formula, symmetry, case, method, remark, result, experiment
MoSnS₄, No. 65, 3 GPa, r²SCAN, -, a-axis length 7.934 Å; b-axis length 8.041 Å; c lattice constant 3.860 Å; mass per unit volume 4.625 g cm⁻³; mean nearest-neighbour distance 2.402 Å; min. S–1NN distance 2.357 Å, -
Na2BiSbO6, R3, -0.5% biaxial strain in the (0001) plane, PBE+D3(BJ), -, computed Eg 1.77 eV, -
AuBiF₄, No. 65, -, PET-MAD-S 1.6+D3(BJ) (machine-learned potential), -, atomic volume 18.9 Å3/atom, -
Mn₂PI, No. 166, -, GGA-PBE, not the ground state, DOS near EF (about ±0.2 eV) 0.661 states/eV per atom; ⟨vF⟩ 2.562 10⁵ m/s; spin polarization near EF -25.74 %; highest spin moment of any atom 2.504 Bohr magnetons, -
Mn2FePtPd4, Pmm2, -, r²SCAN, not the ground state, atomic volume 14.7 Å3/atom, -
ordered Mg₀.₅Zn₀.₅O, No. 187, (101̄0) plane strained biaxially by -2.25%, GGA-PBEsol, -, effective mass of electrons 0.25 m_0, -
AgP₂VSe₆, No. 5, -, rSCAN, -, magnetization M 0.20 μ_B/atom, saturation moment per atom 0.15 μB (isothermal magnetization)
Ag₃Cu₂In, No. 187, (0001) plane strained biaxially by -1.5%, PW91, -, "average in-plane normal stress (+ tensile, − compressive) -3.021 GPa", -
Pb₂PH, No. 156, -, vdW-DF-cx, -, formation enthalpy 0.24 eV atom⁻¹, -
FeCl₂, No. 12, "under uniaxial strain of +1.5% in the [010] direction, other dimensions fixed", GGA-PBEsol, not the ground state, magnetization M 0.00 μ_B/atom, "unstrained FeCl2 (R-3m): saturation moment per atom 1.467 μB (single crystal, in a saturating field, 4.2 K, saturation magnetisation above the metamagnetic transition)"
orthorhombic GeSe, -, -, rev-vdW-DF2, -, atomic volume 23.6 Å3/atom, volume 22.57 Å³/atom (diffraction)
CoNiO₂, No. 10, -, PET-OMat-S (machine-learned potential), doubtful, atomic volume 9.6 Å3/atom, -
CrNbO4, I-4m2, -, r²SCAN, -, a-axis length 3.899 Å; c lattice constant 9.465 Å; mass per unit volume 4.821 g cm⁻³; mean nearest-neighbour distance 1.979 Å; min. Cr–1NN distance 1.989 Å; distance from chromium to the furthest atom in its first coordination sphere 2.002 Å, -
KVO₂, No. 123, -, GGA-PBE, -, DOS near EF (about ±0.2 eV) 0.584 states/eV per atom; ⟨vF⟩ 1.960 10⁵ m/s; spin polarization near EF 100 %; highest spin moment of any atom 1.923 Bohr magnetons, -
B2 MgY, Pm-3m, -, r²SCAN, -, atomic volume 27.7 Å3/atom, volume 27.65 Å³/atom (diffraction)
LiCu3V2F12, Cmmm, -, r²SCAN, -, magnetization M 0.11 μ_B/atom, -
Y₃Fe₅GeO₁₄, No. 143, -, r²SCAN, -, magnetization M 0.22 μ_B/atom, -
Ga₃Sc₂AlPN₅, No. 143, (112̄0) plane strained biaxially by +3%, MACE-MPA-0+D3(BJ) (machine-learned potential), -, atomic volume 13.6 Å3/atom, -
ordered In₀.₇₅Ga₀.₂₅Se, No. 65, -, GGA-PBEsol, -, atomic volume 23.6 Å3/atom, -
HfO₂, -, "isolated sheet, under an in-plane biaxial strain of +2.4%", HSEsol, -, ionization energy 8.83 eV, -
La₂AlRuO₆, No. 123, -, LDA, -, DOS near EF (about ±0.2 eV) 0.347 states/eV per atom, -
Al3B5N8, P3m1, -, optB88-vdW, -, DOS near EF (about ±0.4 eV) 0.167 states/eV per atom, -
PrFeTl, Pnma, -, GGA-PBE, 4f levels left out, "computed k-mesh bandgap (can be wider than the actual bandgap, values under 0.1 eV given as 0) 0.00 eV", -
ordered W₀.₅Mo₁.₅N, No. 115, "ordered, space group P4̄m2, 50% unlike pairs", GGA-PBE, -, DOS near EF (about ±0.4 eV) 0.628 states/eV per atom, -
NaLaRu₂O₆, No. 44, -, r²SCAN, -, formation enthalpy -1.98 eV atom⁻¹, -
PtCu, No. 187, -, MEAM (force field), -, atomic volume 13.9 Å3/atom, -
Ba₃Nb₂VO₉, No. 164, -, PBE+U, -, highest spin moment of any atom 2.470 Bohr magnetons, -
CsGaVO4, Imm2, -, PBE+U, -, a-axis length 5.768 Å; b-axis length 9.281 Å; c lattice constant 10.43 Å, -
InGaO₃, No. 8, -, GGA-PBEsol, -, effective mass of electrons 0.18 m_0, -
2H-AlP, -, (0001) plane strained biaxially by +2%, GFN1-xTB (tight binding), without LO-TO splitting, maximum zone-center phonon frequency (no LO-TO splitting) 353 1/cm, -
WC-type NbN, -, (0001) plane strained biaxially by +0.75%, SevenNet-0 (machine-learned potential), without LO-TO splitting, maximum zone-center phonon frequency (no LO-TO splitting) 570 1/cm, -
Fe₃Si, No. 221, -, GGA-PBE, -, magnetization M 1.55 μ_B/atom, Fe3Si (Fm-3m): net moment 1.2 μB/atom (roughly)